At the r²SCAN level, rhombohedral manganese sulfide (MnS) (R-3m) shows an average volume per atom of 17.2 Å³ per atom. Measurements on MnS (F-43m) find a volume of 21.95 Å³/atom (diffraction). At the PBEsol level, tetragonal Ga2TeS (P4/mmm) shows an average volume per atom of 21.2 Å³ per atom. According to MACE-MPA-0 (machine-learned potential), Ca2BiTaO6 (I4/m) has an average volume per atom of 14.6 Å³ per atom. According to PBEsol, rhombohedral Hf4ZrN5 (R-3m) (P = 3 GPa) has an average volume per atom of 11.3 Å³ per atom. According to PET-MAD-S 1.6 (machine-learned potential), In5AlP6 (P-4m2) has an average volume per atom of 24.8 Å³ per atom. According to PBEsol, monoclinic Mg3ZnS4 (C2/m) (+2.4% (010) biaxial strain) has an average volume per atom of 17.6 Å³ per atom. At the PBEsol level, tetragonal HoOs2Sn2 (I4/mmm) shows an average volume per atom of 21.1 Å³ per atom. At the PBE+U level, tetragonal Nb2CrO6 (P4_2/mnm) shows an average volume per atom of 11.8 Å³ per atom. At the PBEsol level, tetragonal HfSnO4 (P4/mmm) shows an average volume per atom of 10.8 Å³ per atom. At the PBE+D3(BJ) level, tetragonal Sb2Sr2CdFe2O8 (I4/mmm) shows an average volume per atom of 13.9 Å³ per atom. At the PBEsol level, rhombohedral Ga3Al2As5 (R3m) shows an average volume per atom of 22.8 Å³ per atom. At the r²SCAN level, Ru3Pt (Pmm2) (-0.8% uniaxial strain along [010]) shows an average volume per atom of 13.9 Å³ per atom. At the SevenNet-0 (machine-learned potential) level, rhombohedral Zr3Mo3Bi2 (R32) shows an average volume per atom of 20.7 Å³ per atom. According to GFN1-xTB (tight binding), trigonal InGa2BAs4 (P3m1) has an average volume per atom of 21.5 Å³ per atom. At the PBE level, BaSrZrNbO6 (P4mm) (-2.4% biaxial strain in the (100) plane) shows an average volume per atom of 13.8 Å³ per atom. According to PBEsol, monoclinic Nb3VC2N2 (Cm) (uniaxially strained by +1% along [001]) has an average volume per atom of 10.5 Å³ per atom.